Computed values

We ran WC on WCu₃ intermetallic in Fm3̄m, no. 225 and found that its density of states within about 0.2 eV of the Fermi level is 0.605 states/eV per atom and its mean Fermi velocity is 3.373 10⁵ m/s. When Mn₅B₂ (manganese boride) in C2/c, no. 15 (+2% uniaxial deformation along [010]) is calculated with PBEsol, the lattice constant a is 11.17 Å, the lattice constant b is 4.460 Å, the lattice constant c is 5.186 Å, the density is 7.681 g/cm³, the mean distance to the nearest neighbour is 2.035 Å and the shortest distance from Mn to its first shell of neighbours is 2.011 Å. When Ni4Sn3In in Cm is calculated with SevenNet-0 (machine-learned potential), the volume is 17.5 Å³ per atom. We ran rVV10 on C12H12N2Te2 in P-1 (at 2 GPa) (remark: without LO-TO splitting) and found that its highest zone-center phonon frequency is 3148 cm⁻¹. We ran OFR2 on Zr3B2 in P4/mbm and found that its density of states within about 0.2 eV of the Fermi level is 1.042 states/eV per atom. When KCdCO₃F in P6̄m2, no. 187 is calculated with SevenNet-0+D3(BJ) (machine-learned potential), the formation energy is -1.83 eV per atom. We ran PBEsol on Ti₃Fe₂Co intermetallic in Cm, no. 8 and found that its net magnetic moment is 0.42 μB per atom. We ran HSE06 on Sr3HfTiMnO9 in P3m1 and found that its net magnetic moment is 0.20 μB per atom. When WAu2 in P6/mmm is calculated with PBEsol, the bulk modulus is 237 GPa. We ran PBEsol on TaW₃Pt₂ intermetallic in Cmmm, no. 65 and found that its elastic Debye temperature is 266.0 K. When InRuNi₂C (indium ruthenium nickel carbide) in P4/mmm, no. 123 is calculated with LAK (remark: doubtful: it includes the strain energy of another functional's geometry), the formation energy is 0.01 eV per atom. We ran SOGGA on Hf₅AgIn₄ intermetallic in P4/mmm, no. 123 and found that its density of states within about 0.2 eV of the Fermi level is 0.607 states/eV per atom. We ran WC on NiAuIn intermetallic in Imma, no. 74 and found that its density of states within about 0.2 eV of the Fermi level is 0.478 states/eV per atom. When TiSSe in C2, no. 5 (C2 ordered phase) is calculated with PET-OMAD-S (machine-learned potential), the energy relative to the I212121 order is 0.835 meV/atom. We ran PBEsol on AlWTiHf₂N₅ in Imm2, no. 44 (+2% uniaxial deformation along [010]) and found that its volume is 10.2 Å³ per atom. We ran HSE06 on InGa6As6Sb in R3m and found that its calculated smallest direct gap is 0.345 eV. When Sr₂IrPtSi₂ (strontium iridium platinum silicide) in P4̄m2, no. 115 (+1.8% [100]/[001] shear strain) is calculated with PBEsol, the density of states within about 0.2 eV of the Fermi level is 0.326 states/eV per atom, the energy relative to the unstrained cell is 0.740 meV/atom and the shear stress is 0.566 GPa. In the lab, BaAl2O4 (P63) shows an optical gap of 6.5 eV (roughly, at 10 K, by ultraviolet excitation spectroscopy, on a powder). We ran PBEsol on paraelectric barium aluminum oxide (+2.4% uniaxial deformation along [0001]) and found that its calculated smallest direct gap is 4.120 eV. As measured, unstrained La2Sn2O7 (pyrochlore, Fd-3m) has a band gap of 4.5 eV. When lanthanum stannate pyrochlore (+3% uniaxial deformation along [110]) is calculated with SCAN, the calculated band gap is 3.30 eV. When SnGe₃Se₄ in Pmmm, no. 47 is calculated with PET-OMAD-S (machine-learned potential), the volume is 22.7 Å³ per atom. We ran TASK on Pt₅NiPd₄ intermetallic in P4/mmm, no. 123 and found that its calculated band gap is 0.00 eV. We ran SOGGA11 on Nb₂MoIr intermetallic in Fm3̄m, no. 225 and found that its elastic constant C44 is 73.93 GPa, its Poisson's ratio (Hill average) is 0.346, its longitudinal speed of sound in a polycrystal is 5.266 km/s, its transverse speed of sound in a polycrystal is 2.558 km/s and its elastic Debye temperature is 337.9 K. We ran HSE06 on CoAl₂ intermetallic in Fm3̄m, no. 225 and found that its density of states within about 0.2 eV of the Fermi level is 0.470 states/eV per atom and its mean Fermi velocity is 7.835 10⁵ m/s. When K₂CdTiO₄ (potassium cadmium titanium oxide) in I4̄, no. 82 is calculated with r2SCAN+D3(BJ)-ATM, the formation energy is -2.29 eV per atom.